MgFeCrO4 (Imma, #74) by r2SCAN+U+rVV10 -> ρ 4.42 g/cm^3, E_compound − E_competing phases 22 meV/atom
thortveitite-type Mn2P2O7 (C2/m, #12) by r2SCAN+U -> incompressibility 126 GPa
Fe5Co4Ge (R-3m), (0001) surface by r2SCAN -> surface energy 2.22 J/m2
chalcopyrite CuInS2 (I-42d, #122) by HSE06 -> calculated minimum direct energy gap 1.29 eV, bandgap calculated with spin–orbit coupling (SOC) 1.28 eV, ρ 4.68 g/cm^3, E_compound − E_competing phases -80 meV/atom [lab value: band gap 1.5 eV (tetragonal, direct), band gap 1.53 eV (chalcopyrite, single crystal, 300 K, spectroscopic ellipsometry), density 4.75 g/cm³ (chalcopyrite)]